Simulation summary

| crystal | space group | system | method | volume [Å³/atom] | measured |
|---|---|---|---|---|---|
| LaTiNO2 | I212121 | - | TM | 12.3 | - |
| sodium magnesium aluminum sulfide (NaMg2AlS4) | I-42m | -1.2% biaxial strain in the (100) plane | PBEsol | 22.2 | - |
| Ge6SiC | R3m | -0.5% uniaxial strain along [0001] | GFN1-xTB (tight binding) | 21.1 | - |
| Li2PbGeS4 | I-42m | +2.4% uniaxial strain along [001] | LDA | 20.0 | - |
| Cu2SiS3 | Imm2 | -0.75% biaxial strain in the (010) plane | r2SCAN | 17.3 | - |
| Ta3Al2 | P4/mbm | - | EAM (force field) | 17.5 | - |
| CaCN2 (calcium cyanamide) | P63/mmc | - | PBEsol | 14.3 | CaCN2 (R-3m): volume = 14.54 Å³/atom (diffraction) |
| copper molybdenum bromide (Cu2MoBr6) | R-3 | - | rVV10 | 26.1 | - |
| Sc2S3 (scandium(III) sulfide) | R-3c | +1.6% biaxial strain in the (11-20) plane | r2SCAN | 21.5 | - |
| V-Pt-Al compound VPtAl2 | P4/mmm | - | LDA | 13.7 | - |
| Ti-Mo-Pt-Al compound TiMo2Pt2Al3 | P4mm | - | HSE06 | 15.1 | - |
| TeO3 (tellurium trioxide) | P6322 | - | PBEsol | 11.1 | TeO3 (R-3c): volume = 11.27 Å³/atom (diffraction) |
| BaFeSeO6 | P312 | - | SevenNet-l3i5 (machine-learned potential) | 14.7 | - |
| LaAlSeS | Pm | - | HSE06 | 23.1 | - |
| Ge2SiC | P-4m2 | - | LDA | 16.0 | - |
| AlNbO4 | F-43m | at 8 GPa | LDA | 21.6 | - |